Computed values

Task: estimate the PET-MAD-S 1.6+D3(BJ) (machine-learned potential) result for 2H-silicon carbide (initial structure: wurtzite).
Answer: volume per atom 10 Å³/atom
Experimentally, it has a volume of 10.34 Å³/atom (diffraction).

Task: estimate the PBEsol result for ScInGaN3 [P3m1].
Answer: volume per atom 11 Å³/atom